GGA-PBEsol run on CaCu5-type LaCu5 (P6/mmm), Au dopant on a Cu site (Au_Cu) (8-fold site), x_Au = 3.33% finished: unit-cell edge length a = 5.107 Å, unit cell dimension c = 4.067 Å, average distance from the dopant site to its 8 nearest neighbors = 2.617 Å, relative change in mean atomic volume = 1.057 %
GGA-PBE run on (110)-oriented PtInGa surface (F-43m), film thickness 6.6 Å finished: surface formation energy = 0.8 J/m^2
GGA-PBE run on HfZrO4 (I41/a), (110) surface, 7.1 Å film (remark: doubtful: it includes the strain energy of another functional's geometry) finished: surface formation energy = 1.0 J/m^2
GGA-PBE run on (010)-oriented Nb3CN2 surface (Immm), film thickness 8.9 Å finished: surface formation energy = 1.3 J/m^2
PET-OMat-S (machine-learned potential) run on GdNiSi (P4/nmm) finished: shear modulus (VRH average) = 45.43 GPa, Young's modulus (Voigt–Reuss–Hill average) = 116.0 GPa, second-order elastic constant C11 = 155.3 GPa, second-order elastic constant C12 = 29.33 GPa, second-order elastic constant C13 = 72.20 GPa, second-order elastic constant C33 = 121.8 GPa
r²SCAN run on (010)-oriented Cd5SeTe4 surface (R3m), film thickness 6.8 Å finished: calculated band gap E_g = 1.9 eV; vs measured: bulk Cd5SeTe4 (alloy, F-43m): band gap 1.43 eV (photoluminescence)
GGA-PBEsol run on Cd2Hg2Zn4P4Br3Cl (Fmm2) finished: formation energy per atom = -0.4 eV per atom
PBEsol+D3(BJ) run on Si3Ge3N8 (Pm), neutral N vacancy (site 5 of 8), 28-atom cell (remark: doubtful) finished: total magnetization of the cell = 0.399 μ_B, maximum site-projected spin moment = 0.106 μ_B
GGA-PBEsol run on Cu (Fm-3m), (110) surface, 7.5 Å film finished: avg. NN distance r_NN = 2.467 Å, film thickness t from the outermost nuclear positions = 6.161 Å, shortest interatomic distance = 2.466 Å
PET-OMat-S (machine-learned potential) run on (100)-oriented KLi2PS4 surface (I-42m), film thickness 9.8 Å finished: surface formation energy = 0.2 J/m^2
GGA-PBEsol run on Zn3S2Se (Imm2), Cd dopant on a Zn site (Cd_Zn) (next to 2 S and 2 Se), on 1 of 15 sublattice sites finished: energy of substitution = 0.5 eV
PBE+D3 run on As (Cmce), sheet, 2 layers finished: cleavage energy E_cl = 0.5 J/m^2